| Formula | Space group | System | lab value | Functional | Remark | Result |
|---|---|---|---|---|---|---|
| TiNbMo2 | C2/m | - | - | PET-OMat-S (machine-learned potential) | - | arithmetic mean of the Voigt and Reuss shear moduli 42.32 GPa; Young's modulus (Voigt–Reuss–Hill average) 118.1 GPa; Poisson's ratio νH in the Hill approximation 0.395; longitudinal sound speed in the polycrystalline material 5.393 km/s; transverse elastic wave velocity in the polycrystal 2.246 km/s; Debye characteristic temperature from elastic data 297.4 K |
| TaNb3N4 | C2/m | at 10 GPa | - | r2SCAN | - | longest Nb–X distance (X = first-shell neighbor) 2.323 Å; dilatation ΔV/V -2.943 % |
| LaIn2N3 | P-3m1 | - | - | PET-OMAD-S (machine-learned potential) | - | average volume per atom 14.2 Å^3/atom |
| Mg4Ta2Se9 | P-3c1 | - | - | HSE06@PBE | - | computed minimum direct band gap 1.353 eV |
| GeCSi6 | Cm | -3.6% biaxial strain in the (100) plane, other dimensions held | - | PET-MAD-S 1.6 (machine-learned potential) | - | total energy per atom referenced to zero strain 35.94 meV per atom; avg. in-plane stress (+ = tension) -9.413 GPa |
| CoPd | C2/m | - | Co0.5Pd0.5 (alloy, Fm-3m): ordered moment 1.97 μB (for Co, magnetic diffuse neutron scattering) | AM05 | - | density of states N(E) averaged over approximately EF ± 0.2 eV 1.226 states/eV per atom; mean magnitude of the group velocity on the Fermi surface 2.605 10⁵ m/s; spin polarization near the Fermi level -78.37 %; largest atomic spin magnetic moment 1.913 Bohr magnetons |
| PbBPF10 | P-62m | on the lattice of BaBPF10 | - | PBEsol | - | computed band-gap energy 5.38 eV |
| Pb3Ti2SnO9 | P4/mmm | - | - | PBEsol+U | doubtful | hole conductivity effective mass (directional harmonic mean) 0.477 m₀ |
| niobium digermanide | Fddd | - | NbGe2 (P6222): formation enthalpy -20.8 kcal/mol (298 K) | PET-OMAD-S (machine-learned potential) | - | formation enthalpy -0.45 eV/atom |
| lanthanum silver oxysulfide | P3m1 | -0.8% biaxial strain in the (0001) plane | - | PBE | without LO-TO splitting | highest-frequency Γ mode without LO–TO splitting 275 cm⁻¹ |
| Cd3MnAs2I2 | P3m1 | spins ferromagnetic | - | LDA | doubtful | density of states N(E) averaged over approximately EF ± 0.4 eV 0.222 states/eV per atom; spin polarization near the Fermi level -47.16 % |
| calcite lutetium orthoborate | R-3c | -2% biaxial strain in the (0001) plane | unstrained LuBO3 (R-3c): volume 11.31 Å³/atom (diffraction) | r2SCAN | - | average volume per atom 11.2 Å^3/atom |
| cubic boron monophosphide | - | -3% uniaxial strain along [111] | unstrained BP (zincblende, F-43m): static permittivity 11 (300 K) | PBEsol | - | static relative permittivity 9.5 |
| magnesium metatitanate | Pm-3m | - | MgTiO3 (geikielite, R-3): band gap 3.7 eV | PBE0 | - | computed minimum direct band gap 4.425 eV |
| titanium orthosilicate | P2 | - | - | PBEsol | - | average volume per atom 15.7 Å^3/atom |
| SnSSe | - | 2D slab | - | LDA | doubtful | E_vac − E_CBM 5.29 eV |
| WHfSi2 | P-6m2 | - | - | r2SCAN | - | formation enthalpy -0.18 eV/atom |
| γ-HMnO2 | P21/c | - | - | PBE+U | - | electron band mass 1.61 m₀ |
| Cu4Zn4AsP3 | P-43m | +1.5% biaxial strain in the (001) plane | - | PET-OMAD-S (machine-learned potential) | - | average volume per atom 15.1 Å^3/atom |
| CoAg | Pm-3m | - | - | PBEsol | doubtful: it includes the strain energy of another functional's geometry | relative total energy (Cmmm phase taken as zero) 52.72 meV per atom |
| Mg2Zn3O5 | R-3m | +1% uniaxial strain along [11-20] | - | PBE | - | average volume per atom 10.0 Å^3/atom |
| Al3S4 | Fd-3m | - | - | vdW-DF-C09 | - | lowest zone-center optical phonon frequency (negative if imaginary) 126.2 cm⁻¹ |
| Cu3Ag3Sn2 | R3m | - | - | MACE-MPA-0 (machine-learned potential) | - | average volume per atom 17.1 Å^3/atom |
| Zn4CdSeTe4 | P4mm | - | - | PET-MAD-S 1.6 (machine-learned potential) | - | lowest zone-center optical phonon frequency (negative if imaginary) -49.16 cm⁻¹ |
| chalcopyrite AIS | - | +3% biaxial strain in the (110) plane | - | PBEsol | doubtful: the gap is so narrow that the bands may be inverted | hole conductivity effective mass (directional harmonic mean) 0.169 m₀ |
| As4Se3S3 | - | 2D slab, +1% uniaxial strain along a shortest lattice vector | - | PBEsol | - | transverse in-plane strain ε_trans -0.232 % |
| zirconium(IV) chloride | P2/c | at 6 GPa | - | r2SCAN+D3(BJ) | doubtful | hole conductivity effective mass (directional harmonic mean) 1.213 m₀ |
| Lu2ScInN4 | I-4m2 | -2.25% biaxial strain in the (110) plane | - | MACE-MPA-0 (machine-learned potential) | - | average volume per atom 12.2 Å^3/atom |
| lanthanum yttriate | P3m1 | at 10 GPa | - | PBEsol | doubtful | hole conductivity effective mass (directional harmonic mean) 2.259 m₀ |
| Ba2ZrNbO6 | P4/mmm | - | - | PBE | - | crystal density 6.291 g/cm3; mean NN distance 2.247 Å; cell length a 4.181 Å; unit-cell edge length c 8.378 Å; mean distance between the barium site and the 12 closest atoms 2.958 Å |
| WMoO6 | P4/nmm | -0.5% biaxial strain in the (110) plane | - | HSE06@PBE | - | computed band-gap energy 1.43 eV |
| tungsten mononitride | P-6m2 | on the lattice of TaN | unstrained WN (phase not stated): Young's modulus 390 GPa (single crystal) | PBE | - | density of states N(E) averaged over approximately EF ± 0.2 eV 0.551 states/eV per atom; mean magnitude of the group velocity on the Fermi surface 6.552 10⁵ m/s; arithmetic mean of the Voigt and Reuss shear moduli 127.8 GPa; Young's modulus (Voigt–Reuss–Hill average) 335.3 GPa; elastic tensor component C11 509.9 GPa; elastic tensor component C12 132.5 GPa |